formula; symmetry; experiment; functional; V/N [Å³/atom]
YNi3; #122; YNi3 (R-3m): volume 14.57 Å³/atom (diffraction); r2SCAN meta-GGA; 14.1
MgAlBO4; #1; MgAlBO4 (Pnma): volume 8.66 Å³/atom (diffraction); r2SCAN meta-GGA; 8.6
Sn8W8O33; #1; -; r²SCAN+U; 13.6
Nb2Au; #129; -; rev-vdW-DF2; 17.7
FeGa2; #123; -; r2SCAN meta-GGA; 15.6
TeSO6; #2; -; r2SCAN meta-GGA; 13.5
Hf3AsS3; #176; -; r2SCAN meta-GGA; 23.0
Ba3Sr3Be2O8; R32; -; r2SCAN meta-GGA; 16.1
β-anhydrous magnesium sulfate; -; volume 11.30 Å³/atom (4 K, diffraction); r2SCAN meta-GGA; 11.4
Li4Ba6Mg2NF17; #123; -; r2SCAN meta-GGA; 13.2
Ge2As2S6ClF; Cm; -; HSE06+D3; 25.4
Y2CdWO7; Cmcm; -; r2SCAN meta-GGA; 13.3
AuP5O13; #4; -; r²SCAN+rVV10; 12.8
Re16Al16Si15As; #99; -; r2SCAN meta-GGA; 13.5
Ta4C3As2; #164; -; r2SCAN meta-GGA; 13.6
PdH2S4; C2/m; -; r²SCAN+rVV10; 16.9